compound  space group  case  theory  computed electronic band gap [eV]  measured
Ag2CO3  P21/m  +4.5% biaxial strain in the (100) plane  HSE06@PBE  1.6  unstrained Ag2CO3 (monoclinic, P21/m): band gap = 2.36 eV (powder, UV-vis diffuse reflectance)